Simulation summary

When ZrTe2 in Fd-3m is calculated with DFT (r2SCAN), the formation enthalpy is -1.05 eV per atom. Experimentally, ZrTe2 (P-3m1) has a formation enthalpy of -294.1 kJ/mol (powder, 298.15 K, fluorine combustion calorimetry).
We ran DFT (r2SCAN) on La2SiAs in Cmcm and found that its V/N is 28.4 Å^3/atom.
We ran r2SCAN+U on a Sr15ZnCo8Nb8O48(120) slab in P1 (without spin polarization) and found that its surface energy per unit area is 1.52 J/m2.
We ran revTPSS on Nb6IrGa in Pm-3 and found that its total magnetic moment per atom is 0.00 μ_B/atom.
We ran r2SCAN+rVV10 on a Nb3Rh(321) slab in Pm-3n and found that its surface energy per unit area is 3.00 J/m2.
When CaAg8Mg15Ga8Te32 in I-4 is calculated with HSEsol, the total magnetic moment per atom is 0.00 μ_B/atom.
When V3MoO6 in R3 is calculated with r2SCAN+U, the OH* binding free energy ΔG_OH is -0.15 eV, the oxygen evolution overpotential η is 1.77 V, the ΔG_O* − ΔG_OH* is 0.16 eV and the distance of the descriptor ΔG(*O) − ΔG(*OH) from 1.6 eV is 1.44 eV.
When Li5As4 in C2/m is calculated with DFT (r2SCAN), the bulk modulus K is 36 GPa.
When a V2WO6(110) slab in P4_2/mnm is calculated with DFT (r2SCAN), the surface energy per unit area is 0.86 J/m2.
When CsFe(SO4)2 in P-3 is calculated with r2SCAN+U, the rigidity modulus is 23 GPa and the Young's modulus E is 54 GPa.
We ran r2SCAN+rVV10 on Sr2Ti2O5Cl2 in I4/mmm and found that its total magnetic moment per atom is 0.00 μ_B/atom.
When Ba3O2 in I41md is calculated with r2SCAN+rVV10, the V/N is 36.4 Å^3/atom.
When LiAgGa2 in I-4m2 is calculated with r2SCAN+rVV10, the crystal density is 6.70 g/cm³, the energy of cohesion is 2.86 eV per atom and the D(EF) is 0.291 per eV per atom.
We ran DFT (r2SCAN) on a Ca2Pd6P3(31-40) slab in P-62m and found that its surface energy per unit area is 1.10 J/m2.
When a tristrontium tungstate(10-1) slab in P2_1/c is calculated with DFT (r2SCAN), the surface energy per unit area is 0.96 J/m2.
We ran DFT (r2SCAN) on Ta4Nb3Pt in P4/mmm and found that its formation enthalpy is -0.25 eV per atom.
We ran hybrid DFT (HSE06) on CsIn2Br3 in Pmc2_1 and found that its theoretical electronic band gap is 1.94 eV.
When Y4AgSe3 in R-3m is calculated with r2SCAN+rVV10, the total magnetic moment per atom is 0.00 μ_B/atom.
When YAgTe2 in P-42_1m is calculated with DFT (r2SCAN), the V/N is 29.9 Å^3/atom.
We ran r2SCAN+rVV10 on HfRhCu2 in I4/mmm and found that its bulk modulus K is 187 GPa.
We ran r2SCAN+rVV10 on LaSn5 in P4/mmm and found that its crystal density is 7.21 g/cm³, its decomposition energy (negative if stable) is 74 meV per atom, its energy of cohesion is 3.93 eV per atom and its D(EF) is 0.53 per eV per atom.
When Sc2Co3Be in R-3m is calculated with DFT (r2SCAN), the bulk modulus K is 125 GPa.
When α-MoB2 in P6/mmm is calculated with derived from r2SCAN, and from the RPA on the lowest face (on RPBE's orbitals, with r2SCAN's relaxation), the product of shear modulus and interatomic spacing divided by the surface energy in the random phase approximation is 27.5.
When a MoRh2(113) slab in Pnma is calculated with DFT (r2SCAN), the surface energy per unit area is 2.83 J/m2.
When a NaSbBr4(110) slab in P2/c is calculated with r2SCAN+rVV10, the surface energy per unit area is 0.20 J/m2.
We ran DFT (r2SCAN) on NaSrP in P-62m and found that its total magnetic moment per atom is 0.00 μ_B/atom.
We ran DFT (r2SCAN) on Hg3BeS4 in I-42m and found that its formation enthalpy is -0.44 eV per atom.
We ran DFT (r2SCAN) on ScPd2Sn2 in Pmmn and found that its rigidity modulus is 32 GPa and its Young's modulus E is 88 GPa.
When a NbWB(111) slab in Cmcm is calculated with the study of adsorption in HSE06 (starting from r2SCAN's structures), the HSE06-calculated hydrogen adsorption energy ΔE_H is -1.184 eV.
We ran r2SCANh on Be8Ge8As3P12N in C2 and found that its theoretical energy gap including spin-orbit interaction is 1.43 eV, its crystal density is 3.82 g/cm³ and its decomposition energy (negative if stable) is 82 meV per atom.
When La3Pd3Zn8 in Immm is calculated with DFT (PBEsol), the rigidity modulus is 33 GPa and the Young's modulus E is 88 GPa.
We ran DFT (r2SCAN) on Hf2Ti3Si4 in P2_1/c and found that its V/N is 15.9 Å^3/atom.